Ag3NO3Se (space group R3c), +1.5% uniaxial strain along [1-100] by PET-MAD-S 1.6 (machine-learned potential) -> V/N 14.9 A^3/atom
Pb4H6Cl10Si4 (space group P-1), at 1.5 GPa by r2SCAN+D3(BJ) -> V/N 22.1 A^3/atom
Ag2GeTe3 (space group Cmc2_1) by DFT (r2SCAN) -> V/N 31.3 A^3/atom
ScHfNi4Al2 (space group P-6m2) by SevenNet-l3i5 (machine-learned potential) -> V/N 14.5 A^3/atom
W2ZrS5Te (space group P3m1) by r2SCAN+D3(BJ) -> V/N 20.4 A^3/atom
AsS (space group C2/c), at 4.5 GPa by CHGNet 0.3.0+D3(BJ) (machine-learned potential) (remark: doubtful: it relaxed to a cell whose proportions differ from the given one's by over 8%) -> V/N 19.2 A^3/atom [expt.: AsS (C2/c) at ambient pressure: volume 25.07 Å³/atom (diffraction)]
CdS (space group Cmc2_1) by DFT (PBEsol) -> V/N 24.9 A^3/atom [expt.: CdS (F-43m): volume 24.81 Å³/atom (diffraction)]
Hg2Mg5S7 (space group I-4m2) by DFT (PBEsol) -> V/N 23.3 A^3/atom
Ga6TeSe2S3 (space group P3m1), +1.5% uniaxial strain along [1-100] by PET-OMat-S+D3(BJ) (machine-learned potential) -> V/N 23.9 A^3/atom
Pd3Co7 (space group C2/m) by DFT (PBEsol) -> V/N 11.8 A^3/atom
Ti3WCoAl5 (space group P4mm) by DFT (r2SCAN) -> V/N 14.9 A^3/atom
Zn2OSe (space group P4/nmm) by DFT (r2SCAN) -> V/N 14.8 A^3/atom
La2Sc4As2S (space group Cm) by MACE-MPA-0 (machine-learned potential) -> V/N 24.2 A^3/atom
CoNi12Ag3 (space group P4/mmm) by DFT (PBEsol) -> V/N 11.5 A^3/atom
TlPrS2 (space group R-3m) by DFT (PBEsol) -> V/N 26.5 A^3/atom
Ag8Tl (space group I4/mmm) by r2SCAN+rVV10 -> V/N 17.7 A^3/atom
LaPd2Al2 (space group P4/nmm), +0.5% biaxial strain in the (001) plane by PET-OMAD-S (machine-learned potential) -> V/N 19.3 A^3/atom
Al2Cu (space group I41/amd) by EAM (force field) (remark: doubtful: it relaxed to a cell whose proportions differ from the given one's by over 8%) -> V/N 16.1 A^3/atom [expt.: Al2Cu (I4/mcm): volume 14.96 Å³/atom (diffraction)]
InGaAl10N10As2 (space group P1) by DFT (r2SCAN) -> V/N 12.5 A^3/atom
Lu4FeZn3 (space group P4/mmm) by GAM -> V/N 21.5 A^3/atom
VAu2 (space group Cmcm) by DFT (PBEsol) -> V/N 16.0 A^3/atom [expt.: volume 15.93 Å³/atom (diffraction)]
Sr2Zn3Ga4Si (space group P-4m2), -0.8% biaxial strain in the (001) plane by PET-MAD-S 1.6 (machine-learned potential) -> V/N 19.8 A^3/atom
MgZnW2O8 (space group P2) by DFT (PBEsol) -> V/N 11.0 A^3/atom
Pd2AsTe3 (space group P-3m1) by DFT (PBEsol) -> V/N 22.4 A^3/atom